Calculated properties

Within r2SCAN, In$_4$LaCa$_3$ [P4/mmm] is found to have a plasma frequency of 4.40 eV, a Fermi velocity v$_F$ (rms) of 6.82 ×10⁵ m/s, a ρλ of 18.2 ×10⁻¹⁶ Ω m², a lowest Drude plasma frequency of 3.95 eV, a highest plasma frequency ω$_p$ in any direction of 4.61 eV and a resistivity × MFP along the best axis of 16.8 ×10⁻¹⁶ Ω m².

MnTa$_5$ [C2/m] was studied in r2SCAN, where its plasma frequency equals 5.81 eV, its Fermi velocity v$_F$ (rms) equals 4.86 ×10⁵ m/s, its ρλ equals 7.55 ×10⁻¹⁶ Ω m², its lowest Drude plasma frequency equals 4.36 eV, its highest plasma frequency ω$_p$ in any direction equals 6.63 eV and its resistivity × MFP along the best axis equals 5.72 ×10⁻¹⁶ Ω m².

Within r2SCAN, V$_3$Nb$_3$B$_4$ [Amm2] is found to have a plasma frequency of 4.04 eV, a Fermi velocity v$_F$ (rms) of 4.66 ×10⁵ m/s, a ρλ of 14.8 ×10⁻¹⁶ Ω m², a lowest Drude plasma frequency of 3.74 eV, a highest plasma frequency ω$_p$ in any direction of 4.58 eV and a resistivity × MFP along the best axis of 11.9 ×10⁻¹⁶ Ω m².

Ga$_2$RuSc$_8$ [C2/m] was studied in r2SCAN, where its plasma frequency equals 2.03 eV, its Fermi velocity v$_F$ (rms) equals 2.17 ×10⁵ m/s, its ρλ equals 28.0 ×10⁻¹⁶ Ω m², its lowest Drude plasma frequency equals 1.64 eV, its highest plasma frequency ω$_p$ in any direction equals 2.44 eV and its resistivity × MFP along the best axis equals 21.1 ×10⁻¹⁶ Ω m².

Within r2SCAN, BaPd2Ag3 [P6/mmm] is found to have a plasma frequency of 4.87 eV, a Fermi velocity v$_F$ (rms) of 8.07 ×10⁵ m/s, a ρλ of 17.2 ×10⁻¹⁶ Ω m², a lowest Drude plasma frequency of 4.65 eV, a highest plasma frequency ω$_p$ in any direction of 5.29 eV and a resistivity × MFP along the best axis of 15.4 ×10⁻¹⁶ Ω m².

Within r2SCAN, ZnCu$_2$Rh [I$\bar{4}$m2] is found to have a plasma frequency of 5.85 eV, a Fermi velocity v$_F$ (rms) of 6.88 ×10⁵ m/s, a ρλ of 9.98 ×10⁻¹⁶ Ω m², a lowest Drude plasma frequency of 5.40 eV, a highest plasma frequency ω$_p$ in any direction of 6.66 eV and a resistivity × MFP along the best axis of 7.63 ×10⁻¹⁶ Ω m².

Hf6ON [P-31c] was studied in r2SCAN, where its plasma frequency equals 1.99 eV, its Fermi velocity v$_F$ (rms) equals 2.02 ×10⁵ m/s, its ρλ equals 27.7 ×10⁻¹⁶ Ω m², its lowest Drude plasma frequency equals 1.77 eV, its highest plasma frequency ω$_p$ in any direction equals 2.38 eV and its resistivity × MFP along the best axis equals 21.5 ×10⁻¹⁶ Ω m².

ZnNi$_3$Ti$_4$ [R$\bar{3}$m] was studied in r2SCAN, where its plasma frequency equals 2.63 eV, its Fermi velocity v$_F$ (rms) equals 2.04 ×10⁵ m/s, its ρλ equals 15.5 ×10⁻¹⁶ Ω m², its lowest Drude plasma frequency equals 2.26 eV, its highest plasma frequency ω$_p$ in any direction equals 2.80 eV and its resistivity × MFP along the best axis equals 13.8 ×10⁻¹⁶ Ω m².

Y2CuAg [P4/mmm] was studied in r2SCAN, where its plasma frequency equals 4.71 eV, its Fermi velocity v$_F$ (rms) equals 5.86 ×10⁵ m/s, its ρλ equals 13.2 ×10⁻¹⁶ Ω m², its lowest Drude plasma frequency equals 4.48 eV, its highest plasma frequency ω$_p$ in any direction equals 4.82 eV and its resistivity × MFP along the best axis equals 12.4 ×10⁻¹⁶ Ω m².

Within r2SCAN, Au$_2$RhLa [I4/mmm] is found to have a plasma frequency of 3.67 eV, a Fermi velocity v$_F$ (rms) of 7.29 ×10⁵ m/s, a ρλ of 27.2 ×10⁻¹⁶ Ω m², a lowest Drude plasma frequency of 3.66 eV, a highest plasma frequency ω$_p$ in any direction of 3.69 eV and a resistivity × MFP along the best axis of 27.2 ×10⁻¹⁶ Ω m².

OsV$_8$ [I4/mmm] was studied in r2SCAN, where its plasma frequency equals 5.71 eV, its Fermi velocity v$_F$ (rms) equals 3.65 ×10⁵ m/s, its ρλ equals 6.08 ×10⁻¹⁶ Ω m², its lowest Drude plasma frequency equals 5.02 eV, its highest plasma frequency ω$_p$ in any direction equals 6.88 eV and its resistivity × MFP along the best axis equals 4.00 ×10⁻¹⁶ Ω m².

Within r2SCAN, CdPt$_2$Si [Pmmn] is found to have a plasma frequency of 6.04 eV, a Fermi velocity v$_F$ (rms) of 9.41 ×10⁵ m/s, a ρλ of 13.4 ×10⁻¹⁶ Ω m², a lowest Drude plasma frequency of 4.88 eV, a highest plasma frequency ω$_p$ in any direction of 7.06 eV and a resistivity × MFP along the best axis of 9.69 ×10⁻¹⁶ Ω m².

Nb12In3Ga [Pmmm] was studied in r2SCAN, where its plasma frequency equals 3.11 eV, its Fermi velocity v$_F$ (rms) equals 2.14 ×10⁵ m/s, its ρλ equals 12.2 ×10⁻¹⁶ Ω m², its lowest Drude plasma frequency equals 3.00 eV, its highest plasma frequency ω$_p$ in any direction equals 3.18 eV and its resistivity × MFP along the best axis equals 11.7 ×10⁻¹⁶ Ω m².

Within r2SCAN, WC-type niobium nitride [P$\bar{6}$m2] is found to have a plasma frequency of 1.32 eV, a Fermi velocity v$_F$ (rms) of 2.94 ×10⁵ m/s, a ρλ of 88.4 ×10⁻¹⁶ Ω m², a lowest Drude plasma frequency of 1.13 eV, a highest plasma frequency ω$_p$ in any direction of 1.41 eV and a resistivity × MFP along the best axis of 78.8 ×10⁻¹⁶ Ω m². Experimentally, NbN (Fm-3m) has a plasma energy of 7.17 eV (film, 295 K, Drude-Lorentz fit to published optical spectra).

Within r2SCAN, YTiGe3 [P63/mmc] is found to have a plasma frequency of 3.05 eV, a Fermi velocity v$_F$ (rms) of 5.20 ×10⁵ m/s, a ρλ of 30.2 ×10⁻¹⁶ Ω m², a lowest Drude plasma frequency of 2.99 eV, a highest plasma frequency ω$_p$ in any direction of 3.15 eV and a resistivity × MFP along the best axis of 27.0 ×10⁻¹⁶ Ω m².

Within r2SCAN, LuNpPO [Pmc21] is found to have a plasma frequency of 0.84 eV, a Fermi velocity v$_F$ (rms) of 1.49 ×10⁵ m/s, a ρλ of 121 ×10⁻¹⁶ Ω m², a lowest Drude plasma frequency of 0.56 eV, a highest plasma frequency ω$_p$ in any direction of 1.20 eV and a resistivity × MFP along the best axis of 66.9 ×10⁻¹⁶ Ω m².

Within r2SCAN, Sn$_2$Pd$_7$SrP$_2$ [C2/m] is found to have a plasma frequency of 3.94 eV, a Fermi velocity v$_F$ (rms) of 5.34 ×10⁵ m/s, a ρλ of 17.7 ×10⁻¹⁶ Ω m², a lowest Drude plasma frequency of 2.70 eV, a highest plasma frequency ω$_p$ in any direction of 4.52 eV and a resistivity × MFP along the best axis of 13.4 ×10⁻¹⁶ Ω m².

Within r2SCAN, Rh$_2$RuMg$_2$Sc$_5$ [P4/mbm] is found to have a plasma frequency of 1.90 eV, a Fermi velocity v$_F$ (rms) of 2.12 ×10⁵ m/s, a ρλ of 35.9 ×10⁻¹⁶ Ω m², a lowest Drude plasma frequency of 1.43 eV, a highest plasma frequency ω$_p$ in any direction of 2.60 eV and a resistivity × MFP along the best axis of 24.8 ×10⁻¹⁶ Ω m².

MoB3 [R-3m] was studied in r2SCAN, where its plasma frequency equals 2.97 eV, its Fermi velocity v$_F$ (rms) equals 5.30 ×10⁵ m/s, its ρλ equals 31.4 ×10⁻¹⁶ Ω m², its lowest Drude plasma frequency equals 2.95 eV, its highest plasma frequency ω$_p$ in any direction equals 3.01 eV and its resistivity × MFP along the best axis equals 30.5 ×10⁻¹⁶ Ω m².

In$_9$Ag$_3$Sr [C2/m] was studied in r2SCAN, where its plasma frequency equals 5.60 eV, its Fermi velocity v$_F$ (rms) equals 8.92 ×10⁵ m/s, its ρλ equals 14.9 ×10⁻¹⁶ Ω m², its lowest Drude plasma frequency equals 4.74 eV, its highest plasma frequency ω$_p$ in any direction equals 6.57 eV and its resistivity × MFP along the best axis equals 11.6 ×10⁻¹⁶ Ω m².

Ga$_2$Ni$_6$B [Fm$\bar{3}$m] was studied in r2SCAN, where its plasma frequency equals 3.62 eV, its Fermi velocity v$_F$ (rms) equals 3.07 ×10⁵ m/s and its ρλ equals 13.3 ×10⁻¹⁶ Ω m².

Within r2SCAN, Ca2Pt3As [R-3m] is found to have a plasma frequency of 5.35 eV, a Fermi velocity v$_F$ (rms) of 7.50 ×10⁵ m/s, a ρλ of 14.0 ×10⁻¹⁶ Ω m², a lowest Drude plasma frequency of 4.25 eV, a highest plasma frequency ω$_p$ in any direction of 7.05 eV and a resistivity × MFP along the best axis of 9.08 ×10⁻¹⁶ Ω m².

Within r2SCAN, Zn$_7$Cu$_4$Sr$_3$ [C2/m] is found to have a plasma frequency of 4.88 eV, a Fermi velocity v$_F$ (rms) of 5.92 ×10⁵ m/s, a ρλ of 13.7 ×10⁻¹⁶ Ω m², a lowest Drude plasma frequency of 3.79 eV, a highest plasma frequency ω$_p$ in any direction of 5.46 eV and a resistivity × MFP along the best axis of 11.4 ×10⁻¹⁶ Ω m².

NiZrMg$_2$ [P4mm] was studied in r2SCAN, where its plasma frequency equals 4.75 eV, its Fermi velocity v$_F$ (rms) equals 5.02 ×10⁵ m/s, its ρλ equals 11.8 ×10⁻¹⁶ Ω m², its lowest Drude plasma frequency equals 4.11 eV, its highest plasma frequency ω$_p$ in any direction equals 5.04 eV and its resistivity × MFP along the best axis equals 10.9 ×10⁻¹⁶ Ω m².